Computed values

When monoclinic nickel tungsten oxide (#13) (-2.4% [001] uniaxial strain) is calculated with PBEsol, the largest on-site spin moment is 1.506 μ_B, the E_strain is 4.765 meV atom⁻¹ and the applied uniaxial stress (σ > 0 for tension) is -5.848 GPa. When NiWO4 (P2/c) is measured, the ordered moment is 2.25 μB (for Ni, by neutron diffraction, on a single crystal).